formula & symmetry & system & functional & remark & result & expt. \\
\hline
NaZn2Al2 & I4/mmm & - & LDA & - & cell volume per atom 18.1 Å³/atom & - \\
CsI3 & I4/mmm & - & GGA-PBEsol & - & calculated VBM–CBM gap 0.00 eV & CsI3 (Pnma): band gap = 1.79 eV (single crystal) \\
AlSi2TaO8 & I-4m2 & on the lattice of ScSi2TaO8 & LDA & - & frequency of the lowest Γ-point optical mode (negative values denote imaginary frequencies) -43.26 1/cm; orientationally averaged electronic relative permittivity ε_r,∞ 4.157; long-wavelength index of refraction (isotropic average) 2.039; extraordinary minus ordinary refractive index 0.082 & - \\
Mo3IrCuAl3 & P3m1 & +2% biaxial strain in the (0001) plane & PET-MAD-S 1.6 (machine-learned potential) & - & cell volume per atom 16.1 Å³/atom & - \\
cubic PtPdSi & F-43m & - & GGA-PBE & - & formation energy -0.68 eV atom⁻¹ & - \\
trigonal RbAu3Se2 & P-3m1 & +0.75% uniaxial strain along [0001] & GLLB-SC & - & calculated smallest valence-to-conduction band gap at the same k-point 3.802 eV & - \\
alpha-Si3N4 & - & -1.6% biaxial strain in the (10-10) plane & MACE-MPA-0 (machine-learned potential) & - & strain energy per atom 8.209 meV per atom; avg. in-plane stress (+ = tension) -7.867 GPa & - \\
ordered Hf0.75Zr0.25Se2 & - & freestanding sheet, +1.5% biaxial strain in its plane & PBE0@PBE & - & E_vac − E_CBM 4.28 eV & - \\
hexagonal CrMoN2 & P63/mmc & - & r²SCAN & - & DOS near E_F (about ±0.2 eV) 0.621 states/eV per atom & - \\
monoclinic Y2ScInN4 & P2/m & - & r²SCAN & - & hole eff. mass (directional harmonic avg.) 0.452 m0 & - \\
hexagonal BeHfSi & P63/mmc & - & WC & - & cell volume per atom 13.9 Å³/atom & - \\
hexagonal KNiSiO4 & P63 & - & r²SCAN & - & magnetic moment per atom 0.00 μ_B/atom & - \\
D022 Mn3Ga & - & - & GGA-PBEsol & - & formation energy -0.08 eV atom⁻¹ & - \\
K2MgO2 & Immm & on the lattice of K2PdO2 & HSE06@PBE & - & calculated VBM–CBM gap 2.59 eV & - \\
rhombohedral KNaNb2O6 & R3m & +2.4% shear strain between [0001] and [1-100] & r²SCAN & - & calculated smallest valence-to-conduction band gap at the same k-point 2.718 eV & - \\
NbWS2Se2 & P-6m2 & - & vdW-DF-cx & - & cell volume per atom 19.7 Å³/atom & - \\
Sr3HfTi2O9 & P-3m1 & - & r²SCAN & doubtful & hole eff. mass (directional harmonic avg.) 1.193 m0 & - \\
tetragonal GeSb2S4 & I-4m2 & at 3 GPa & GGA-PBEsol & - & calculated VBM–CBM gap 0.00 eV & - \\
tetragonal W7Nb & P-4m2 & - & GGA-PBE & - & formation energy 0.09 eV atom⁻¹ & - \\
trigonal MnFe5Se6 & P-3m1 & - & LDA & - & cell volume per atom 13.6 Å³/atom & - \\
ZrSn2S6 & - & sheet, on the lattice of TiSn2S6 & HSE03 & - & valence band maximum below the vacuum level 7.02 eV & - \\
orthorhombic Pb2RuTaO6 & Pmm2 & - & LDA & - & calculated VBM–CBM gap 0.00 eV & - \\
tetragonal Sn2FeNbO6 & P4/mmm & - & LDA & - & magnetic moment per atom 0.26 μ_B/atom & - \\
orthorhombic PbSrZr2O6 & Cmmm & on the lattice of BaSrZr2O6 & PBE0@PBE & - & calculated smallest valence-to-conduction band gap at the same k-point 5.102 eV & - \\
orthorhombic BaPbTiSnO6 & Aem2 & - & revPBE & - & calculated VBM–CBM gap 2.82 eV & - \\
tetragonal ordered Hf0.75Zr0.25O2 & P-42m & - & GGA-PBEsol & - & electron effective mass 0.85 m0 & - \\
rhombohedral InSb3S6 & R3m & - & PBE+D3(BJ) & - & calculated smallest valence-to-conduction band gap at the same k-point 0.421 eV & - \\
rhombohedral ordered Ga0.8Al0.2As & R3m & - & PET-MAD-S 1.6 (machine-learned potential) & - & cell volume per atom 22.8 Å³/atom & - \\
VFe3N & Pm-3m & - & MACE-MPA-0 (machine-learned potential) & - & frequency of the lowest Γ-point optical mode (negative values denote imaginary frequencies) 85.82 1/cm & - \\
NbWTe4 & P-6m2 & +3.6% uniaxial strain along [1-100] & rev-vdW-DF2 & - & calculated VBM–CBM gap 0.00 eV & - \\
tetragonal AlB3N4 & P-4m2 & -1.5% biaxial strain in the (110) plane & PBE0@PBE & - & calculated smallest valence-to-conduction band gap at the same k-point 5.397 eV & - \\
tetragonal Ti2CN & P4/mmm & at 2 GPa & LAK & - & DOS near E_F (about ±0.2 eV) 0.307 states/eV per atom; ⟨v_F⟩ 6.273 10⁵ m/s & - \\